{"formula": "Tl₃SF", "sg": "Pnma", "xc": "r²SCAN+rVV10", "density [g/cm³]": 8.44, "energy above competing phases [meV/atom]": 61, "cohesive energy [eV/atom]": 3.15}
{"formula": "columbite CdNb₂O₆", "xc": "DFT (r2SCAN)", "net magnetic moment [μB/atom]": 0.00}
{"formula": "SrAl₂O(BO₃)₂", "sg": "R32", "xc": "hybrid DFT (HSE06)", "computed least direct gap [eV]": 6.42, "density [g/cm³]": 2.73, "energy above competing phases [meV/atom]": 4}
{"formula": "CaYAu₂", "sg": "Fm-3m", "xc": "DFT-PBE", "density [g/cm³]": 9.24, "energy above competing phases [meV/atom]": 32, "cohesive energy [eV/atom]": 3.87, "states at Fermi level [per eV per atom]": 0.72}
{"formula": "CsKVF₇", "sg": "Pmmn", "xc": "r²SCAN+U", "volume [Å³/atom]": 17.2}
{"formula": "MgNiGa2", "sg": "Cmcm", "xc": "DFT-PBE", "density [g/cm³]": 5.83, "energy above competing phases [meV/atom]": -27, "cohesive energy [eV/atom]": 3.21, "states at Fermi level [per eV per atom]": 0.36}
{"formula": "WOCl₃", "sg": "P-1", "xc": "r²SCAN+rVV10", "volume [Å³/atom]": 22.5}
{"formula": "Eu₂MgPBr₃", "sg": "P-3m1", "xc": "r²SCAN+rVV10", "formation energy [eV/atom]": -1.86}
{"formula": "KFe₄Pa₃O₁₂", "sg": "Amm2", "case": "element: K", "xc": "the filling of voids (a learned potential's choice of filling)", "K atoms taken up per formula unit": 1}
{"formula": "Ni₂Mn₅O₁₂", "sg": "C2/m", "xc": "DFT-PBE", "formation energy [eV/atom]": -1.46}
{"formula": "YRh₄B₄", "sg": "P4₂/nmc", "xc": "DFT-PBE", "volume [Å³/atom]": 11.8, "measured": "volume = 11.59 Å³/atom (diffraction)"}
{"formula": "CaMgSiH", "sg": "Pnma", "xc": "DFT (r2SCAN)", "density [g/cm³]": 2.27, "cohesive energy [eV/atom]": 2.99, "states at Fermi level [per eV per atom]": 0.35}